{"formula": "Na3OCl", "sg": "Pm-3m", "case": "+1% biaxial strain in the (111) plane", "xc": "DFT (LDA)", "calculated E_g^dir [eV]": 2.242}
{"formula": "trigonal Mo2SSeTe2", "sg": "P3m1, #156", "case": "under biaxial strain of -0.75% in the (0001) plane", "xc": "HSE06@PBE", "calculated E_g^dir [eV]": 1.084}
{"formula": "InS", "case": "sheet, on the lattice of InSe", "xc": "LDA (VWN)", "calculated E_g^dir [eV]": 1.271}
{"formula": "rhombohedral NaAuBr2", "sg": "R-3m, #166", "case": "P = 2 GPa", "xc": "GLLB-SC", "calculated E_g^dir [eV]": 2.368}
{"formula": "InSbSeTe2", "case": "sheet", "xc": "HSEsol", "calculated E_g^dir [eV]": 1.205}
{"formula": "tetragonal BaPbSn2O6", "sg": "P4/mmm, #123", "case": "+0.5% axial strain in the [001] direction", "xc": "PBE0", "calculated E_g^dir [eV]": 4.163}
{"formula": "rhombohedral CdSnO3", "sg": "R32, #155", "case": "under biaxial strain of +1% in the (11-20) plane", "xc": "DFT-PBE", "calculated E_g^dir [eV]": 0.448, "experimental value": "unstrained CdSnO3 (Pnma): band gap = 3.0 eV (powder)"}
{"formula": "paraelectric LiTaO3", "xc": "PBE0@PBE", "calculated E_g^dir [eV]": 5.792, "experimental value": "LiTaO3 (R3c): smallest direct gap = 4.9 eV (298 K)"}
{"formula": "trigonal Cd2SeTe", "sg": "P3m1, #156", "xc": "GW (G0W0@PBE)", "calculated E_g^dir [eV]": 0.762}
{"formula": "CuGaSiO4", "sg": "I212121", "case": "at 3 GPa", "xc": "DFT (r2SCAN)", "calculated E_g^dir [eV]": 0.755}
{"formula": "tetragonal perovskite PbTiO3", "xc": "r²SCAN0", "calculated E_g^dir [eV]": 4.915}
{"formula": "LuInGa2O6", "sg": "P-3m1", "case": "-1% biaxial strain in the (0001) plane", "xc": "HSE06@PBE", "calculated E_g^dir [eV]": 4.062}
{"formula": "chalcopyrite MgSiP2", "sg": "I-42d, #122", "xc": "DFT (r2SCAN)", "calculated E_g^dir [eV]": 1.553, "experimental value": "band gap = 2.34 eV (chalcopyrite, UV-vis-NIR transmittance)"}
{"formula": "monoclinic GeSi3", "sg": "Cm, #8", "xc": "HSE06@PBE", "calculated E_g^dir [eV]": 1.224}
{"formula": "1T-HfSe2", "sg": "P-3m1", "case": "-0.5% biaxial strain in the (0001) plane", "xc": "hybrid DFT (HSE06)", "calculated E_g^dir [eV]": 2.115, "experimental value": "unstrained HfSe2 (1T, P-3m1): smallest direct gap = 2.02 eV (reflectivity)"}
{"formula": "willemite-II Si3N4", "sg": "I-43d", "case": "at 15 GPa", "xc": "rVV10", "calculated E_g^dir [eV]": 4.567, "experimental value": "Si3N4 (Fd-3m) at ambient pressure: band gap = 5.05 eV"}